Simulation summary

compound, symmetry, system, theory, remark, result, lab value
tetragonal ordered PbZr₀.₅Ti₀.₅O₃, "P4mm, tetragonal", under biaxial strain of -3% in the (100) plane, PBEsol, -, lattice constant c 4.136 Å; density 8.286 g/cm³; mean distance to the nearest neighbour 2.035 Å; shortest distance from Zr to its first shell of neighbours 1.977 Å; longest distance from Zr to its first shell of neighbours 2.159 Å; strain normal to the (100) plane 2.191 %, -
tetragonal Ca₂AlTaO₆, "I4/m, tetragonal", -1% strain applied along the [100] axis, LDA, -, lattice constant c 7.687 Å; density 5.949 g/cm³; mean distance to the nearest neighbour 1.987 Å; shortest distance from Al to its first shell of neighbours 1.872 Å; longest distance from Al to its first shell of neighbours 1.879 Å; mean transverse strain 0.249 %, -
trigonal In₂GaSb₃, "P3m1, trigonal", under biaxial strain of +3% in the (101̄0) plane, PBEsol, -, lattice constant c 11.41 Å; density 5.430 g/cm³; mean distance to the nearest neighbour 2.761 Å; shortest distance from Sb to its first shell of neighbours 2.703 Å; longest distance from Sb to its first shell of neighbours 2.880 Å; strain normal to the (10-10) plane -2.142 %, -
tetragonal In₅GaBi₆, "P4̄m2, tetragonal", under biaxial strain of -1.5% in the (100) plane, PBEsol, -, lattice constant c 14.25 Å; density 9.354 g/cm³; mean distance to the nearest neighbour 3.065 Å; shortest distance from Ga to its first shell of neighbours 3.012 Å; longest distance from Ga to its first shell of neighbours 3.053 Å; strain normal to the (100) plane 1.570 %, -
tetragonal ordered PbHf₀.₅Ti₀.₅O₃, "P4mm, tetragonal", under biaxial strain of -0.75% in the (100) plane, PBE, doubtful, lattice constant c 4.266 Å, -
tetragonal Pb₃SnRu₂O₉, "P4/mmm, tetragonal", under biaxial strain of +1% in the (100) plane, PBEsol, -, lattice constant c 12.08 Å; density 9.391 g/cm³; mean distance to the nearest neighbour 2.139 Å; shortest distance from Sn to its first shell of neighbours 1.977 Å; longest distance from Sn to its first shell of neighbours 2.106 Å; strain normal to the (100) plane -0.724 %, -
ScFeGe, P-62m, -0.5% biaxial strain in the (10-10) plane, PBE, -, lattice constant c 3.948 Å; density 6.007 g/cm³; mean distance to the nearest neighbour 2.577 Å; shortest distance from Ge to its first shell of neighbours 2.449 Å; longest distance from Ge to its first shell of neighbours 2.770 Å; strain normal to the (10-10) plane 0.639 %, "unstrained ScFeGe (hexagonal Fe2P-type, P-62m): a = 6.541, c = 3.89 Å (single crystal, powder X-ray diffraction)"
Cs2SnCdI6, P4/m, +1.5% biaxial strain in the (100) plane, PBE, -, lattice constant c 6.448 Å; density 4.466 g/cm³; mean distance to the nearest neighbour 3.255 Å; shortest distance from Sn to its first shell of neighbours 3.166 Å; longest distance from Sn to its first shell of neighbours 3.224 Å; strain normal to the (100) plane -1.618 %, -
tetragonal Sr₂TiRuO₆, "I4/m, tetragonal", under biaxial strain of -2.4% in the (100) plane, PBE, -, lattice constant c 7.731 Å; density 5.840 g/cm³; mean distance to the nearest neighbour 2.087 Å; shortest distance from O to its first shell of neighbours 1.917 Å; longest distance from O to its first shell of neighbours 1.981 Å; strain normal to the (100) plane 1.980 %, -
rhombohedral Mg₂TiSiO₆, "R3, rhombohedral", under biaxial strain of +1.6% in the (101̄0) plane, r²SCAN, -, lattice constant c 13.77 Å; density 3.792 g/cm³; mean distance to the nearest neighbour 1.861 Å; shortest distance from Mg to its first shell of neighbours 2.024 Å; longest distance from Mg to its first shell of neighbours 2.207 Å; strain normal to the (10-10) plane -0.976 %, -
hexagonal LuCuSn, "P6₃mc, hexagonal", under biaxial strain of +1.6% in the (101̄0) plane, r²SCAN, -, lattice constant c 7.239 Å; density 9.443 g/cm³; mean distance to the nearest neighbour 2.720 Å; shortest distance from Sn to its first shell of neighbours 2.664 Å; longest distance from Sn to its first shell of neighbours 3.256 Å; strain normal to the (10-10) plane -1.016 %, "unstrained LuCuSn (P63mc): a = 4.464, c = 7.09 Å (powder and single-crystal XRD)"
hexagonal AuCdSn₂, "P6̄m2, hexagonal", +2.4% strain applied along the [112̄0] axis, PBE, -, lattice constant c 11.47 Å; density 8.748 g/cm³; mean distance to the nearest neighbour 2.887 Å; shortest distance from Sn to its first shell of neighbours 2.873 Å; longest distance from Sn to its first shell of neighbours 3.140 Å; mean transverse strain -0.977 %, -
tetragonal Hf₅TiN₆, "P4/mmm, tetragonal", +2% strain applied along the [100] axis, PBEsol, -, lattice constant c 13.36 Å; density 12.72 g/cm³; mean distance to the nearest neighbour 2.198 Å; shortest distance from Hf to its first shell of neighbours 2.135 Å; longest distance from Hf to its first shell of neighbours 2.282 Å; mean transverse strain -0.562 %, -
CdZnSi, P-6m2, -, PBE, doubtful, lattice constant c 11.42 Å, -
Zn2SnGeO6, R3, -1.5% biaxial strain in the (10-10) plane, PBE, -, lattice constant c 13.54 Å; density 6.559 g/cm³; mean distance to the nearest neighbour 1.951 Å; shortest distance from O to its first shell of neighbours 1.893 Å; longest distance from O to its first shell of neighbours 2.331 Å; strain normal to the (10-10) plane 1.235 %, -
Cs4MnAs2Cl12, R-3m, -1.5% uniaxial strain along [1-100], PBEsol, -, lattice constant c 35.59 Å; density 3.582 g/cm³; mean distance to the nearest neighbour 2.643 Å; shortest distance from Cl to its first shell of neighbours 2.336 Å; longest distance from Cl to its first shell of neighbours 2.724 Å; mean transverse strain 0.392 %, -
tetragonal tungsten trisulfide, "P4/nmm, tetragonal", -, PBE, doubtful, lattice constant c 6.471 Å, -
Pb4Ge3Sn, Pmm2, -, LDA, doubtful, lattice constant c 13.21 Å, -
tetragonal Pb₂HfRuO₆, "I4/m, tetragonal", under biaxial strain of +1.2% in the (110) plane, PBEsol, -, lattice constant c 8.169 Å; density 10.04 g/cm³; mean distance to the nearest neighbour 2.121 Å; shortest distance from Hf to its first shell of neighbours 2.044 Å; longest distance from Hf to its first shell of neighbours 2.084 Å; strain normal to the (110) plane -0.744 %, -
α-titanium(III) oxide, -, under biaxial strain of +0.5% in the (101̄0) plane, PBEsol, -, lattice constant c 13.95 Å; density 4.660 g/cm³; mean distance to the nearest neighbour 2.002 Å; shortest distance from Ti to its first shell of neighbours 2.001 Å; longest distance from Ti to its first shell of neighbours 2.060 Å; strain normal to the (10-10) plane -0.496 %, "unstrained Ti2O3 (R-3c): a = 5.16, c = 13.57 Å; unstrained Ti2O3 (corundum type, R-3c): density = 4486 kg/m³"
rhombohedral Ba₂BiTaO₆, "R3̄, rhombohedral", under biaxial strain of +1.6% in the (101̄0) plane, PBEsol, -, lattice constant c 14.88 Å; shortest distance from O to its first shell of neighbours 1.995 Å; longest distance from O to its first shell of neighbours 2.005 Å, -
rhombohedral InGaSbBi, "R3m, rhombohedral", under biaxial strain of +1.5% in the (101̄0) plane, PBEsol, -, lattice constant c 22.74 Å; density 6.346 g/cm³; mean distance to the nearest neighbour 2.765 Å; shortest distance from In to its first shell of neighbours 2.846 Å; longest distance from In to its first shell of neighbours 2.864 Å; strain normal to the (10-10) plane -1.308 %, -
orthorhombic tantalum pentoxide, "Pmmn, orthorhombic", +1.5% strain applied along the [010] axis, PBE, doubtful: the cell may not be fully relaxed, lattice constant c 3.891 Å; mean distance to the nearest neighbour 1.950 Å; shortest distance from Ta to its first shell of neighbours 1.925 Å; mean transverse strain -0.535 %, -
rhombohedral germanium monosulfide, "R3m, rhombohedral", -, PBEsol, doubtful, lattice constant c 9.398 Å; longest distance from S to its first shell of neighbours 2.797 Å, -
PbGe2SiTe5, P3m1, -, rev-vdW-DF2, doubtful, lattice constant c 17.30 Å, -
tetragonal NaGa₄, "I4/mmm, tetragonal", under biaxial strain of -3.6% in the (001) plane, PBEsol, doubtful, lattice constant c 11.44 Å; mean distance to the nearest neighbour 2.658 Å; longest distance from Na to its first shell of neighbours 3.503 Å, "unstrained NaGa4 (I4/mmm): a = 4.226, c = 11.263 Å"
tetragonal ordered In₀.₅Ga₀.₂₅Al₀.₂₅P, "I4̄, tetragonal", under biaxial strain of -1% in the (100) plane, PBEsol, -, lattice constant c 11.16 Å; density 4.168 g/cm³; mean distance to the nearest neighbour 2.400 Å; shortest distance from Ga to its first shell of neighbours 2.355 Å; longest distance from Ga to its first shell of neighbours 2.356 Å; strain normal to the (100) plane 1.026 %, -
tetragonal Ag₆ZnIn, "P4/mmm, tetragonal", -0.8% strain applied along the [100] axis, PBE, -, lattice constant c 8.319 Å; density 9.535 g/cm³; mean distance to the nearest neighbour 2.889 Å; shortest distance from In to its first shell of neighbours 2.943 Å; longest distance from In to its first shell of neighbours 3.010 Å; mean transverse strain 0.338 %, -
t-zirconia, -, -1% strain applied along the [100] axis, PBEsol, -, lattice constant c 5.181 Å; density 6.165 g/cm³; mean distance to the nearest neighbour 2.072 Å; shortest distance from O to its first shell of neighbours 2.068 Å; longest distance from O to its first shell of neighbours 2.082 Å; mean transverse strain 0.345 %, "unstrained ZrO2 (tetragonal, P42/nmc): a = 3.64, c = 5.27 Å (high-temperature form), density = 6.1 g/cm³ (high-temperature form)"
2H-molybdenum ditelluride, -, -2% strain applied along the [112̄0] axis, r2SCAN+rVV10, -, lattice constant c 14.26 Å; density 7.627 g/cm³; mean distance to the nearest neighbour 2.714 Å; shortest distance from Mo to its first shell of neighbours 2.714 Å; longest distance from Mo to its first shell of neighbours 2.729 Å; mean transverse strain 0.422 %, "unstrained MoTe2 (P63/mmc): density = 7.7 g/cm³; unstrained MoTe2 (P63/mmc): a = 3.52, c = 13.91 Å (single crystal, 100 K, single-crystal X-ray diffraction)"
tetragonal ScHf₄N₅, "I4/m, tetragonal", -3% strain applied along the [110] axis, PBE, -, lattice constant c 4.539 Å; density 12.07 g/cm³; mean distance to the nearest neighbour 2.220 Å; shortest distance from Hf to its first shell of neighbours 2.218 Å; longest distance from Hf to its first shell of neighbours 2.275 Å; mean transverse strain 0.685 %, -
rhombohedral In₄NAs₃, "R3m, rhombohedral", under biaxial strain of -1.2% in the (101̄0) plane, LDA, -, lattice constant c 39.83 Å; density 6.101 g/cm³; mean distance to the nearest neighbour 2.419 Å; shortest distance from N to its first shell of neighbours 2.131 Å; longest distance from N to its first shell of neighbours 2.442 Å; strain normal to the (10-10) plane 1.273 %, -